Computed values

At the r²SCAN level, AuAlO2 (R-3m) shows a mean atomic volume of 11.1 Å³/atom.
According to r2SCAN+U, 6H-B Ba3NiSb2O9 has a mean atomic volume of 13.9 Å³/atom. Experiment gives it a volume of 14.15 Å³/atom (diffraction).
According to r²SCAN, KZnPd2F8 (P-1, No. 2) has a mean atomic volume of 14.7 Å³/atom.
At the r²SCAN level, Sn2O(PO4)2 (Pnma, No. 62) shows a mean atomic volume of 14.2 Å³/atom.
At the r²SCAN level, K3Cd16 (P4/nnc, No. 126) shows a mean atomic volume of 25.6 Å³/atom.
According to r2SCAN+rVV10, Sr6PS4 (Cmcm, No. 63) has a mean atomic volume of 29.0 Å³/atom.
At the r²SCAN level, HfTaMo6 (Amm2, No. 38) shows a mean atomic volume of 16.4 Å³/atom.
At the r²SCAN level, Ta8Pt (I4/mmm, No. 139) shows a mean atomic volume of 17.6 Å³/atom.